Simulation summary

Zr2HfIn3 in P4/mmm
functional: r2SCAN meta-GGA
DOS within ~0.2 eV of EF: 0.553 states/eV per atom
intraband plasma frequency ωp (isotropic average): 5.014 eV
Drude ħω_p (ab-plane component): 5.535 eV
intraband plasma frequency ωp (E ∥ c): 3.762 eV
direction-averaged ρλ: 12.48 10⁻¹⁶ Ω m²
resistivity–mean free path product in the basal plane: 10.44 10⁻¹⁶ Ω m²

ordered PbS0.5Se0.5 in C2/m, biaxially strained by -3% in the (001) plane, cell otherwise fixed
functional: TASK
computed bandgap: 0.93 eV
lab value: unstrained PbS0.5Se0.5 (alloy, Fm-3m): band gap 0.33 eV (300 K)

VGe2 in I4/mmm, +5.4% shear strain between [001] and [110]
functional: PET-MAD-S 1.6 (machine-learned potential)
strain-induced change in total energy: 20.24 meV per atom
shear component of the stress tensor: 8.118 GPa

TiIrRuGe in I-4m2, lattice fixed to that of TiIrCoGe
functional: PET-OMat-S (machine-learned potential)
lowest optical phonon frequency at Γ (imaginary shown as negative): 103.5 cm-1

LaPtGe2Al in I4mm
functional: GGA-PBEsol
heat of formation: -0.83 eV atom⁻¹

TaRuC in P-62m
functional: GGA-PBEsol
lowest optical phonon frequency at Γ (imaginary shown as negative): 109.1 cm-1

LaAlSi in P-6m2
functional: r2SCAN meta-GGA
remark: doubtful
Fermi velocity averaged over the Fermi surface: 4.507 10⁵ m/s

CdMgSSe in P-4m2
functional: r2SCAN meta-GGA
density ρ: 4.004 g/cm³
average distance from each atom to its closest neighbor: 2.525 angstrom
a-axis lattice constant: 4.188 angstrom
c: 11.72 angstrom
mean bond length between the Mg site and its 4 nearest neighbours: 2.515 angstrom